Simulation summary

Co5AgCu2 (space group #6); MACE-MPA-0 (machine-learned potential); modulus of rigidity (Hill average) 58.21 GPa; isotropic Young's modulus in the Voigt–Reuss–Hill (VRH) scheme 155.6 GPa
Gd4IrNi6Si6 (space group Im-3m); PBE+U; cell length a 8.107 Å
Fe2Co3Pt3 (space group #115), (001) in-plane biaxial strain of +0.8%; DFT-PBE; total magnetic moment per atom 1.5 μB per atom
SnZr2O6 (space group #5); rigid-ion Morse (force field) (remark: doubtful); lowest zone-center optical phonon frequency (negative if imaginary) 28.00 cm⁻¹
Pb2HfNbO6 (space group #123); DFT-PBE; average DOS within approximately ±0.2 eV of the Fermi level 0.373 states/eV per atom
SbTaO4 (space group #65); DFT-PBE (remark: without LO-TO splitting); highest phonon wavenumber at q = 0 (without LO–TO splitting) 706 cm⁻¹
AgCuGa (space group #160); PET-OMAD-S (machine-learned potential) (remark: without LO-TO splitting); highest phonon wavenumber at q = 0 (without LO–TO splitting) 214 cm⁻¹
CdZn5S4Se2 (space group P3m1), +1.6% uniaxial strain along [1-100]; MACE-MPA-0+D3(BJ) (machine-learned potential); volume 22 Å³/atom
TiTaRuCu (space group F-43m), -2.4% biaxial strain in the (001) plane; DFT-PBE; mass per unit volume 10.76 g/cm^3; nearest-neighbor distance averaged over all atoms 2.705 Å; minimum first-shell coordination distance d_min of Cu 2.705 Å; distance from Cu to its farthest first-shell neighbor 2.705 Å; perpendicular strain ε⊥ along the (001) normal 4.665 %
tetragonal zirconia, (001) in-plane biaxial strain of -1.5%; r²SCAN+SOC; calculated minimum direct energy gap 4.816 eV [expt.: ZrO2 (tetragonal, P42/nmc): smallest direct gap = 5.87 eV (film, nanostructure, 5 nm layers in Al2O3 nanolaminate, Al2O3 absorption subtracted, optical transmission and reflection)]
ordered TiSi0.5Sn0.5 (space group #47); WC; average DOS within approximately ±0.2 eV of the Fermi level 0.655 states/eV per atom
NbMoS4 (space group #164), (0001) in-plane biaxial strain of +0.8%; GFN1-xTB (tight binding) (remark: doubtful: it relaxed to a cell whose proportions differ from the given one's by over 8%); average DOS within approximately ±0.4 eV of the Fermi level 0.465 states/eV per atom; strain energy per atom 1.258 meV per atom; average in-plane stress (tensile positive) 1.295 GPa
PbSnS2 (space group #156); r²SCAN+rVV10; calculated electronic band gap 0.9 eV [expt.: PbSnS2 (Pnma): optical gap = 1.05 eV]
LiC (space group Immm), -2.25% biaxial strain in the (100) plane, other dimensions held; DFT-PBE; lowest zone-center optical phonon frequency (negative if imaginary) 282.0 cm⁻¹; mean electronic dielectric constant ε∞ 3.390; static refractive index n(0) averaged over directions 1.841
α-magnesium, (0001) biaxial strain, ε∥ = +2%, ε⊥ = 0; PET-OMAD-S (machine-learned potential); lowest zone-center optical phonon frequency (negative if imaginary) 125.1 cm⁻¹
Cd4Se3Te (space group Pmm2); PBE0; calculated minimum direct energy gap 1.778 eV
ZrTiSe4, sheet; RPBE (remark: doubtful: the k-mesh, or the interpolation on it, may be too coarse); work function 5.3 eV
omeiite (OsAs2); WC; volume 17 Å³/atom [expt.: volume = 16.66 Å³/atom (298 K, diffraction)]
PbHfO3 (space group P4mm); PET-OMAD-S (machine-learned potential) (remark: without LO-TO splitting); highest phonon wavenumber at q = 0 (without LO–TO splitting) 543 cm⁻¹
CdGeO2 (space group #62); GLLB-SC; directionally averaged hole effective mass (harmonic mean) 1.200 m_0
BiSbTe3, two-dimensional crystal, biaxially strained in plane by +6%; DFT-PBE; VBM depth below vacuum 5.5 eV
GeIn3SbSe7 (space group #156); DFT-r2SCAN; calculated minimum direct energy gap 0.738 eV
Sn3Se4Te2 (space group #12), under 1.5 GPa pressure; DFT-PBE; cell length a 6.848 Å; b-axis length 11.85 Å; length of lattice vector c 6.227 Å; mass per unit volume 6.097 g/cm^3; nearest-neighbor distance averaged over all atoms 2.765 Å; ⟨dNN⟩ (Sn site, 6-fold coordination) 2.815 Å
KYMn2O6 (space group #187); DFT-PBE; volume 12 Å³/atom